1. NaSbBr4, two-dimensional crystal: PW91 calculated electronic band gap 2.03 eV
2. CaCd2As2 (P-3m1), -1% biaxial strain in the (0001) plane: HSE06@PBE calculated minimum direct energy gap 0.842 eV
3. AgAl (#6): PBEsol average volume per atom 16.2 A^3/atom [measured: AgAl (R-3m): volume 17.18 Å³/atom (diffraction)]
4. ScGaO3 (#12): PBEsol formation energy per atom -2.72 eV/atom
5. Ni2NF (#115): PET-OMAD-S (machine-learned potential) lowest zone-centre optic mode frequency (negative when imaginary) 164.4 cm-1
6. Na3GaF6 (sodium hexafluorogallate) (#225), constrained to the Na3InF6 lattice: AM05 average electron effective mass 0.56 m_e
7. W3MoB8 (#156), -0.8% uniaxial strain parallel to [0001]: PBE mean transverse normal strain 0.186 %
8. LuBiSc2O6 (#155): PBE direction-averaged hole mass mh (harmonic mean) 3.369 m_e
9. SnSiO4 (#65), +4.5% shear, axes [001] and [010]: rev-vdW-DF2 average electron effective mass 0.24 m_e
10. GaAlSb2 (#46): HSE06@PBE calculated electronic band gap 1.10 eV
11. BaCaRu2O6 (#123): PBEsol ρ 6.513 g/cc, average nearest-neighbor distance 2.111 Å, a-axis lattice constant 3.932 Å, lattice parameter c 7.842 Å, average distance from the Ru site to its 6 nearest neighbors 1.966 Å
12. Mn6GeSi (P4/mmm), on the lattice of Ru6GeSi: LDA mean density of states in a window of roughly ±0.2 eV centred on EF 1.420 states/eV per atom, spin polarization around the Fermi energy -8.31 %, maximum spin magnetic moment on a single atom 2.614 Bohr magnetons